r2SCAN+SOC run on hexagonal ordered Zr0.5Ti0.5N (P-6m2, No. 187) (remark: doubtful) finished: average Fermi velocity = 4.173 10⁵ m/s
PBEsol run on C1b PtMnSb finished: average volume per atom = 19.3 Å3/atom [measured: volume 19.96 Å³/atom (diffraction)]
PBE run on orthorhombic Ti2LaKO6 (Amm2, No. 38) finished: conduction-band effective mass = 0.98 m_e
PET-MAD-S 1.6 (machine-learned potential) run on Si2GeSn (P-4m2) (remark: without LO-TO splitting) finished: top zone-centre optical mode = 377 cm-1
RPBE run on α-cristobalite SiO2 (P41212) finished: second-order elastic constant C44 = 66.47 GPa [measured: C44 67.2 GPa (Brillouin scattering)]
PBEsol run on monoclinic Al3B5N8 (Cm, No. 8), +1% [100] uniaxial strain finished: conduction-band effective mass = 0.42 m_e
r2SCAN run on orthorhombic V3GeN (Cmcm, No. 63) finished: average volume per atom = 11.7 Å3/atom
LDA run on MgBr2, sheet finished: E_vac − E_VBM = 7.42 eV
rev-vdW-DF2 run on orthorhombic AlB5N6 (Amm2, No. 38), at 1.5 GPa finished: average volume per atom = 9.4 Å3/atom
LDA run on cubic BeLa (Pm-3m, No. 221) finished: electronic DOS in a window of about ±0.2 eV centered on the Fermi energy = 0.822 states/eV per atom, average Fermi velocity = 5.011 10⁵ m/s
r2SCAN run on monoclinic Sn2Ni3Mn3 (Pm, No. 6), +1.2% [100] uniaxial strain finished: electronic DOS in a window of about ±0.2 eV centered on the Fermi energy = 0.508 states/eV per atom, degree of spin polarisation around EF = -9.40 %, maximum spin magnetic moment on a single atom = 3.776 μB
PBE run on GeSiO4 (Cc) finished: average volume per atom = 19.0 Å3/atom
r2SCAN+rVV10 run on trigonal ZrSSe (P3m1, No. 156) finished: K0 = 36 GPa
CHGNet 0.3.0 (machine-learned potential) run on β-silicon nitride (P63/m, No. 176), -3% [1-100] uniaxial strain, lateral dimensions fixed finished: lowest zone-center optical phonon frequency (negative if imaginary) = 136.8 cm-1
RPBE run on monoclinic Cu2NiCo3 (Cm, No. 8) (remark: doubtful: it includes the strain energy of another functional's geometry) finished: E_f = 0.08 eV per atom
PBEsol run on rock-salt barium sulfide finished: computed band gap = 2.04 eV [measured: band gap 3.78 eV (rock salt, indirect)]
PET-MAD-S 1.6+D3(BJ) (machine-learned potential) run on orthorhombic silicon disulfide finished: lowest zone-center optical phonon frequency (negative if imaginary) = 79.03 cm-1
Stillinger-Weber (force field) run on 2H-zinc selenide finished: K0 = 63 GPa [measured: ZnSe (F-43m): bulk modulus 64.57 GPa]
PBEsol run on orthorhombic ordered Zr0.8Hf0.2S2 (Immm, No. 71) finished: E_f = -1.35 eV per atom
r2SCAN run on monoclinic CrNb2Mg2O8 (C2/c, No. 15) finished: maximum spin magnetic moment on a single atom = 3.610 μB
PET-OMat-S (machine-learned potential) run on trigonal WTaC (P3m1, No. 156) finished: G_Hill = 126.4 GPa, modulus of elasticity (Hill average) = 327.9 GPa, second-order elastic constant C11 = 446.9 GPa, second-order elastic constant C12 = 144.9 GPa, second-order elastic constant C13 = 196.0 GPa, second-order elastic constant C33 = 460.9 GPa
MACE-MPA-0 (machine-learned potential) run on monoclinic H2CdSnO4 (Pm, No. 6) finished: G_Hill = 51.06 GPa, modulus of elasticity (Hill average) = 130.2 GPa, Poisson's ratio (Voigt–Reuss–Hill average) = 0.275, polycrystalline longitudinal elastic wave velocity vl = 5.315 km s⁻¹, transverse sound velocity vt of the polycrystalline aggregate = 2.962 km s⁻¹, Debye temperature from elastic constants = 447.0 K
PBE run on cubic SnHfCaPbO6 (F-43m, No. 216) finished: E_f = -2.35 eV per atom
PBE run on monoclinic TiSiC2 (Cm, No. 8), (001) biaxial strain, ε∥ = +2.4%, ε⊥ = 0 finished: hole effective mass (harmonic mean over directions) = 0.995 m_e, strain energy = 17.19 meV/atom, mean in-plane stress σ∥ (positive = tensile) = 9.245 GPa